When AlCo2Ga (No. 225) is calculated with DFT-HSE06, the ΔH_f is -0.27 eV/atom.

When La3Bi6Sb2As (C2/m) is calculated with SOGGA11 (remark: doubtful: the cell isn't fully relaxed), the ΔH_f is -0.67 eV/atom.

When TlPS3 (No. 71) is calculated with DFT-PBEsol, the softest optical mode frequency at q = 0 (negative if unstable) is 22.10 cm⁻¹, the average electronic part of the relative permittivity is 6.881 and the polarization-averaged long-wavelength refractive index is 2.623.

We ran vdW-DF3-opt1 on Ti4ZnInO2 (P-6m2) and found that its theoretical E_g is 0.00 eV.

We ran MS1 on Ga3Al2N4P (No. 8) and found that its theoretical E_g is 0.71 eV.

When chalcopyrite ZnGeAs2 is calculated with DFT-r2SCAN, the cell parameter a is 5.673 angstrom, the cell length c is 11.20 angstrom, the mass density is 5.304 g/cm3, the mean nearest-neighbor separation is 2.444 angstrom, the shortest bond length from Ge to its first coordination sphere is 2.443 angstrom and the d_max from Ge to its first coordination shell is 2.443 angstrom. In experiments on it, a = 5.67 Å (chalcopyrite, X-ray diffraction) and the density is 5.32 g/cm³ (chalcopyrite).

When CoWMo6 (C2/m) is calculated with DFT (LDA) (remark: not the ground state), the DOS within ~0.4 eV of E_F is 0.929 states/eV per atom, the spin polarization near the Fermi level is -9.32 % and the max. atomic spin moment m_s is 1.119 Bohr magnetons.

When SrInS2Cl (C2/m) is calculated with GW (G₀W₀@r²SCAN), the theoretical E_g is 3.29 eV.

When Ta2O5 (No. 12) is calculated with DFT-HSE06 (remark: doubtful: a label or description may not fit the structure that was computed), the theoretical E_g is 4.65 eV. Experimentally, Ta2O5 (Amm2) has a band gap of 4.0 eV (powder, diffuse reflectance).

When Al2In2PAs3 (No. 12) ((001) plane strained biaxially by +3.6%, remaining dimensions unchanged) is calculated with DFT-PBEsol, the softest optical mode frequency at q = 0 (negative if unstable) is 35.66 cm⁻¹.

We ran r²SCANh+SOC on TiAs2S6 (No. 146) ((0001) plane strained biaxially by +1.5%, remaining dimensions unchanged) and found that its theoretical smallest direct gap is 2.269 eV.

We ran DFT-PBEsol on Na2ThAs2 (No. 164) (in the unit cell of Na2ThP2) (remark: without LO-TO splitting) and found that its highest Γ-point phonon frequency is 219 cm⁻¹.

We ran rev-vdW-DF2 on Ti2IrGe5 (No. 21) (remark: doubtful: it includes the strain energy of another functional's geometry) and found that its ΔH_f is -0.24 eV/atom.

We ran DFT-r2SCAN on BN (No. 216) (-1% [001] uniaxial strain) and found that its total (electronic + ionic) dielectric constant is 6.9. Measurements on unstrained BN (zincblende, F-43m) find a static permittivity of 7.1.

We ran PBEsol+DMFT on MnPt2Ni2 (C2/m) (remark: not the ground state) and found that its long-time d-shell moment in the paramagnet (maximum over sites) is 3.765 Bohr magnetons and its largest instantaneous d-shell magnetic moment is 3.894 Bohr magnetons.

When Rb4SSe (No. 123) (-0.5% (001) biaxial strain) is calculated with WC, the strain energy E_s is 0.240 meV/atom and the mean in-plane stress σ_∥ (positive = tensile) is -0.160 GPa.

When InGa3As4 (No. 25) ((010) plane strained biaxially by +1%, remaining dimensions unchanged) is calculated with DFT-HSE06 (remark: without LO-TO splitting), the highest Γ-point phonon frequency is 260 cm⁻¹.

When TiMo4 (No. 166) (in the unit cell of CrMo4) is calculated with DFT-PBEsol, the DOS within ~0.2 eV of E_F is 0.531 states/eV per atom.

When CdZn2Te3 (No. 9) is calculated with DFT-PBEsol (remark: doubtful), the average electronic part of the relative permittivity is 9.098 and the polarization-averaged long-wavelength refractive index is 3.016.

We ran DFT-HSE06 on BaBi2O6 (No. 162) and found that its theoretical E_g is 2.76 eV. In experiments on it, the optical gap is 1.93 eV (diffuse reflectance).

When InGa2As3 (No. 36) is calculated with PBEsol+D3(BJ), the theoretical E_g is 0.00 eV.

When BiSbNb2O8 (No. 8) is calculated with DFT-r2SCAN, the volume per atom is 13.9 Å3/atom.

When SrMgS2O8 (R-3) is calculated with GW (G₀W₀@HSE06), the theoretical smallest direct gap is 9.826 eV.

We ran DD-RSH-CAM on Cd2BeSSe2 (P3m1) and found that its theoretical E_g is 2.25 eV.

When Ti3MoIr2 (No. 65) is calculated with PET-MAD-S 1.6 (machine-learned potential), the softest optical mode frequency at q = 0 (negative if unstable) is 104.3 cm⁻¹.

We ran DFT-r2SCAN on CaYPS (No. 160) and found that its m_h* (harmonic average over directions) is 0.480 m0.

When Hf3TiPd2 (No. 99) is calculated with DFT-r2SCAN, the ρ_0λ along c is 16.36 10⁻¹⁶ Ω m².

We ran SCAN on In2SbSe (P4/mmm) and found that its volume per atom is 26.1 Å3/atom.

When Ti3RhMnCo (I4/mmm) is calculated with MACE-MPA-0 (machine-learned potential), the ΔH_f is -0.54 eV/atom.

We ran DFT-PBEsol on rhombohedral NiS and found that its ΔH_f is -0.47 eV/atom. Measurements on it find a formation enthalpy of -82 kJ/mol (millerite, 298.15 K).

When WTiC2 (No. 157) is calculated with DFT-PBEsol, the bulk modulus B is 255 GPa.

When CaMn2Sb2 (P21/m) is calculated with PET-OMat-S (machine-learned potential) (remark: doubtful: it relaxed to a cell whose proportions differ from the given one's by over 8%), the G_H is 23.75 GPa, the isotropic Young's modulus in the Voigt–Reuss–Hill (VRH) scheme is 59.98 GPa, the Poisson's ratio (Voigt–Reuss–Hill average) is 0.263, the polycrystalline P-wave velocity is 3.587 km/s, the S-wave velocity of the polycrystalline material is 2.035 km/s and the elastic Debye temperature θ_D is 237.6 K.